DFT results

We ran DFT (PBEsol) on YLuTi2O6 [#164] (on the lattice of YLuAl2O6) and found that its near-Fermi-level density of states (DOS, window half-width ≈ 0.2 eV) is 0.476 states/eV per atom, its spin polarization near the Fermi level is 40.02 % and its maximum site-projected spin moment is 0.164 μB.
We ran SevenNet-l3i5 (machine-learned potential) on Zr6TiV3Ag2 [#63] (remark: not the ground state) and found that its average volume per atom is 19.2 Å3/atom.
When Ba5Mn5O13 [#83] (on the lattice of Sr5Mn5O13) is calculated with DFT (PBEsol), the magnetic moment per atom is 0.83 μB per atom.
When CsRbTeSe [P3m1] is calculated with vdW-DF-cx, the me* is 0.26 m0.
When AlPt2Cu5 [#12] is calculated with PET-OMat-S (machine-learned potential) (remark: without LO-TO splitting), the ω_max(Γ) is 309 1/cm.
When Ca3MgW4O16 [#5] is calculated with MACE-MPA-0 (machine-learned potential), the lowest optical phonon frequency at Γ (imaginary shown as negative) is 73.27 1/cm.
When bct Sn [#139] is calculated with AM05, the c13 is 52.11 GPa, the c33 is 77.28 GPa, the c44 is 15.35 GPa, the polycrystalline Poisson's ratio ν (Hill average) is 0.388, the longitudinal sound velocity vl (polycrystalline) is 3.122 km/s and the polycrystalline transverse sound velocity is 1.334 km/s. Experimentally, Sn (I41/amd) has a Poisson's ratio of 0.36 and a transverse speed of sound of 1670 m/s, or 1.67 km/s (298 K, rolled). Experimentally, Sn (phase not stated) has a longitudinal speed of sound of 3.32 km/s (plate (bulk) velocity).
When NiPd7B4 [#8] (-1.6% uniaxial strain along [001]) is calculated with DFT (r2SCAN), the near-Fermi-level density of states (DOS, window half-width ≈ 0.4 eV) is 0.275 states/eV per atom, the strain energy is 2.069 meV/atom and the uniaxial stress σ (positive in tension) is -3.450 GPa.
When GdMnRuSi2 [#119] is calculated with DFT (PBEsol), the magnetic moment per atom is 0.88 μB per atom.
When MgBeHg2Te4 [#156] is calculated with DFT (r2SCAN) (remark: without LO-TO splitting), the ω_max(Γ) is 451 1/cm.
We ran WC on Sr2RuZnO6 [#87] and found that its near-Fermi-level density of states (DOS, window half-width ≈ 0.2 eV) is 0.423 states/eV per atom, its spin polarization near the Fermi level is 95.33 % and its maximum site-projected spin moment is 0.948 μB.
When In4SnS4 [#205] (on the lattice of In4SnSe4) is calculated with BEEF-vdW, the me* is 0.14 m0.
When FeNiSi [#194] is calculated with DFT (r2SCAN) (remark: doubtful; without LO-TO splitting), the ω_max(Γ) is 382 1/cm.
When CaCrF6 [R-3m] (on the lattice of SrCrF6) is calculated with DFT (r2SCAN), the calculated band gap Eg is 0.00 eV.
When Fe2P2O7 [#12] (+1% uniaxial strain along [010], other dimensions held) is calculated with hybrid DFT (HSE06), the magnetic moment per atom is 0.73 μB per atom.
When Co3NiCu2 [P4mm] (+1% biaxial strain in the (001) plane) is calculated with PET-OMat-S (machine-learned potential), the strain energy is 1.331 meV/atom and the mean biaxial stress (tension positive) is 1.867 GPa.
When KSbN2 [#227] is calculated with DFT (r2SCAN), the threshold energy for strong absorption (10 per micrometer) is 2.457 eV, the R at 589 nm is 17.66 %, the 589 nm refractive index is 2.411, the absorption index k at 589 nm is 0.279, the 193 nm refractive index is 1.885 and the absorption index k at 193 nm is 0.817.
When C14H20AgF12N2O2 [#13] is calculated with rVV10 (remark: without LO-TO splitting), the ω_max(Γ) is 3373 1/cm.
When LuAgSi [#189] is calculated with DFT (PBEsol), the near-Fermi-level density of states (DOS, window half-width ≈ 0.2 eV) is 0.153 states/eV per atom.
When Au2ScAsSe4 [#82] is calculated with DFT (r2SCAN), the E_f is -0.40 eV/atom.
We ran PET-OMAD-S (machine-learned potential) on Pb3Cd2Sn3S8 [#8] and found that its lowest optical phonon frequency at Γ (imaginary shown as negative) is 40.73 1/cm.
When ZnO [#156] (+1.2% biaxial strain in the (0001) plane) is calculated with M08-HX, the threshold energy for strong absorption (10 per micrometer) is 5.973 eV, the R at 589 nm is 6.949 %, the 589 nm refractive index is 1.716, the absorption index k at 589 nm is 0.000, the 193 nm refractive index is 1.941 and the absorption index k at 193 nm is 0.317. As measured, unstrained ZnO (P63mc) has a refractive index of 2.02 (average, white pigment).
We ran hybrid DFT (HSE06) on BaSr3Pt4Te4 [C2/m] (+1% uniaxial strain along [010]) and found that its strain energy is 1.194 meV/atom and its uniaxial stress σ (positive in tension) is 1.238 GPa.
We ran vdW-DF on SiGe4C3 [#121] (+1.5% biaxial strain in the (100) plane) and found that its average volume per atom is 15.6 Å3/atom.